Calculated properties

formula & symmetry & case & experimental value & theory & volume [Å³ per atom] \\
\hline
SiO2 & I4_1/amd & - & SiO2 (P3221): volume 12.55 Å³/atom (diffraction) & PET-MAD-S 1.6 (machine-learned potential) & 8.5 \\
In2PAs & P3m1 & - & - & PET-OMAD-S (machine-learned potential) & 26.8 \\
ordered W0.25Mo0.75N & P-6m2 & biaxially strained by +1.5% in the (0001) plane & - & MACE-MPA-0 (machine-learned potential) & 10.2 \\
ordered Ru2As0.5P0.5 & P4mm & - & - & GGA-PBEsol & 13.9 \\
hcp Pd & P6_3/mmc & - & Pd (Fm-3m): volume 14.75 Å³/atom (diffraction) & MACE-MPA-0 (machine-learned potential) & 15.6 \\
CoNi2TeO6 & R3 & - & - & GGA-PBE & 10.8 \\
La11Ni4In9 & Cmmm & - & - & GGA-PBEsol & 26.0 \\
Mo2SbS2 & P2_1/m & biaxially strained by -1% in the (001) plane & unstrained Mo2SbS2 (P21/m): volume 18.68 Å³/atom (diffraction) & CHGNet 0.3.0 (machine-learned potential) & 19.2 \\
ThAu & Cmcm & - & - & MACE-MPA-0 (machine-learned potential) & 26.4 \\
CdIn2SnO6 & P-6m2 & - & - & PBE+D3(BJ) & 14.1 \\
Hf4Zr3Sn & Pmm2 & [010] axis strained uniaxially by -1% & - & GGA-PBE & 22.7 \\
NbS2 & P63/mmc & - & - & LDA & 17.5 \\
Mg2MoN2Cl & P-6m2 & - & - & PET-MAD-S 1.6 (machine-learned potential) & 12.9 \\
chalcopyrite CuGaSe2 & - & - & volume 21.76 Å³/atom (293 K, diffraction) & PET-OMat-S+D3(BJ) (machine-learned potential) & 21.7 \\
Pt & - & - & volume 15.09 Å³/atom (diffraction) & GGA-PBE & 15.6 \\
HfTaTi2O8 & Pmmm & biaxially strained by +1% in the (001) plane & - & GGA-PBEsol & 11.5 \\
SiC & P6_3/mmc & - & SiC (R3m): volume 10.36 Å³/atom (diffraction) & r²SCAN & 8.3 \\
SrCaHfTaO6 & I-4 & - & - & MACE-MPA-0 (machine-learned potential) & 13.3 \\
HfSnS4 & P2/m & - & - & rVV10 & 23.3 \\
La2CoAlO6 & P4/mmm & P = 4 GPa & - & GGA-PBE & 10.9 \\
Mg4HfSnO8 & C2/m & - & - & MACE-MPA-0 (machine-learned potential) & 12.0 \\
ordered SnS0.5Se1.5 & P3m1 & - & - & PBE+D3(BJ) & 24.7 \\
CsP4F13 & I-4 & [001] axis strained uniaxially by -2.25% & - & GGA-PBE & 18.8 \\
Mg2ZnO3 & C2/m & biaxially strained by -1.5% in the (001) plane & - & GGA-PBE & 9.6 \\